Calculated properties

rhombohedral TiSSe in R3m, #160, in the unit cell of MoSSe | PBE+D3(BJ) | mean nearest-neighbour (NN) spacing: 2.429 Å | average Ti-site bond length (6 nearest neighbors): 2.457 Å
delta-niobium nitride | DFT-PBEsol | bulk modulus: 335 GPa; vs experimental value: bulk modulus = 292 GPa (single crystal, from measured single-crystal elastic constants)
KTlBr2 in P-3m1 | GW (G0W0@PBE) | computed band gap: 4.9 eV
InGaS₂, ultrathin sheet, biaxially strained in plane by +2% | DFT-PBEsol (remark: doubtful) | reciprocal of the direction-averaged inverse hole effective mass: 3.506 m_e
tetragonal Zr₃GeO₈ in P-4m2, #115 | rigid-ion Morse (force field) (remark: doubtful; without LO-TO splitting) | highest Γ-point phonon frequency: 935 cm-1
fluorite-type Al2Cu in Fm-3m, -0.5% biaxial strain in the (111) plane | WC | density of states within about 0.2 eV of the Fermi energy: 0.280 states/eV per atom | average Fermi velocity: 11.27 10⁵ m/s
LaIr3GeSi in P6/mmm, -1.5% biaxial strain in the (0001) plane | DFT-PBEsol (remark: doubtful) | density of states within about 0.4 eV of the Fermi energy: 0.302 states/eV per atom
monoclinic In₂Ga₂P₃As in Pm, #6 | DFT-PBEsol | average Ga-site bond length (4 nearest neighbors): 2.425 Å
Cd5S4Se in Cm | vdW-DF-cx (remark: doubtful: it includes the strain energy of another functional's geometry) | formation energy: -0.6 eV per atom
MgZn2O3 in P3m1, +2.25% biaxial strain in the (0001) plane | DFT-PBE | unit-cell edge length a: 3.368 Å | lattice parameter c: 15.37 Å | ρ: 4.467 g/cm^3 | mean nearest-neighbour (NN) spacing: 2.015 Å | smallest first-neighbour distance of zinc: 2.020 Å | longest Zn–X distance (X = first-shell neighbor): 2.035 Å
Al2PAs in R3m, at 2 GPa | GFN1-xTB (tight binding) | V/N: 21 Å^3/atom
PbSb2O6-type calcium metaantimonate in P-31m, #162, uniaxial strain ε = +0.75% along [1-100] | PBEsol+D3(BJ) | computed direct band gap: 2.833 eV
tetragonal NbAg in P4/nmm, #129 | DFT-r2SCAN | V/N: 18 Å^3/atom
trigonal MgCu₂ZnO₄ in P3m1, #156 | SevenNet-0 (machine-learned potential) (remark: without LO-TO splitting) | highest Γ-point phonon frequency: 512 cm-1
orthorhombic Mn₄InAlB₄ in Cmmm, #65, spin-polarized, FM | WC (remark: doubtful: it includes the strain energy of another functional's geometry) | formation energy: -0.3 eV per atom
rhombohedral PbSiP₂ in R3m, #160, P = 1 GPa | PBE+D3(BJ) | V/N: 25 Å^3/atom